First-principles data

ilmenite NiTiO3 (+3% uniaxial deformation along [1-100]) was studied in hybrid DFT (HSE06) (remark: not the ground state), where its total magnetic moment per atom equals 0.40 μB/atom. As measured, unstrained NiTiO3 (R-3) has a saturation moment per atom of 0.446 μB (in a saturating field, 1.5 K, pulsed-field magnetisation).

Sr2CuCoSi2 (P-4m2) was studied in AM05, where its total magnetic moment per atom equals 0.04 μB/atom.

MnCo2AuN (P4/mmm) (keeping the MnCo2CuN lattice) was studied in r2SCAN+rVV10, where its total magnetic moment per atom equals 1.31 μB/atom.

GdCoSi3 (Fmm2) was studied in HISS, where its total magnetic moment per atom equals 1.40 μB/atom.

Within optPBE-vdW, MnCdSe2 (R-3m) (keeping the MnHgSe2 lattice) is found to have a total magnetic moment per atom of 0.73 μB/atom.

Ti3PbB (Pm-3m) (keeping the Ti3GaB lattice) was studied in LAK, where its total magnetic moment per atom equals 0.00 μB/atom.

Cs2BaMnBr6 (P-3m1) (keeping the Cs2SrMnBr6 lattice) was studied in DFT (r2SCAN), where its total magnetic moment per atom equals 0.50 μB/atom.

Within DFT (LDA), Ta5Fe (P4/mmm) (under biaxial strain of -1.2% in the (100) plane) is found to have a total magnetic moment per atom of 0.05 μB/atom.

Ni7Cu (Fm-3m) (on the lattice of Ni7Ag) was studied in PBEsol+SOC, where its total magnetic moment per atom equals 0.49 μB/atom.

SrMn2Sb2 (P-3m1) was studied in DFT (r2SCAN) (remark: not the ground state; doubtful: it relaxed to a cell whose proportions differ from the given one's by over 8%), where its total magnetic moment per atom equals 1.98 μB/atom.

SrTiSb (I4/mmm) (keeping the SrScSb lattice) was studied in DFT (r2SCAN), where its total magnetic moment per atom equals 0.67 μB/atom.

RuCd2 (P4/mmm) was studied in hybrid DFT (HSE06), where its total magnetic moment per atom equals 0.24 μB/atom.

Ir2RhCo2 (Cmcm) was studied in PBEsol+SOC, where its total magnetic moment per atom equals 0.42 μB/atom.

Within DFT-PBEsol, Hf2TiMnAl3 (P6mm) is found to have a total magnetic moment per atom of 0.16 μB/atom.

Within MGGAC, orthorhombic CuGeO3 (Pmma) ((001)-plane biaxial strain: +1%, cell clamped out of plane) (remark: not the ground state) is found to have a total magnetic moment per atom of 0.20 μB/atom.

VCo3Al2 (P4/mmm) (-2.4% uniaxial deformation along [001]) was studied in DFT-PBEsol, where its total magnetic moment per atom equals 0.35 μB/atom.

Within MS-PBEl, 1T-MnSe2 (P-3m1) (under biaxial strain of +0.75% in the (0001) plane) is found to have a total magnetic moment per atom of 1.01 μB/atom. Experimentally, MnSe2 (P-3m1) has a saturation moment per atom of 1.3 μB (monolayer, film, approximate, MBE-grown on GaSe-seeded GaAs).

Cr4NiGaS8 (F-43m) was studied in DFT (r2SCAN), where its total magnetic moment per atom equals 0.93 μB/atom.

LaIrCo2 (C2/m) was studied in DFT (r2SCAN), where its total magnetic moment per atom equals 0.81 μB/atom.

Within r2SCAN+rVV10, Mn3HgTe4 (P1) (+1.5% uniaxial strain along [010]) is found to have a total magnetic moment per atom of 0.00 μB/atom.

MnHfF6 (R-3) was studied in hybrid DFT (HSE06), where its total magnetic moment per atom equals 0.62 μB/atom.

Within rev-vdW-DF2, TiRhCo4 (F-43m) is found to have a total magnetic moment per atom of 1.01 μB/atom.

BaMnNiAs2 (F222) was studied in DFT (LDA), where its total magnetic moment per atom equals 0.51 μB/atom.

ordered Cs1.5Rb0.5NiO2 (Amm2) was studied in BEEF-vdW, where its total magnetic moment per atom equals 0.40 μB/atom.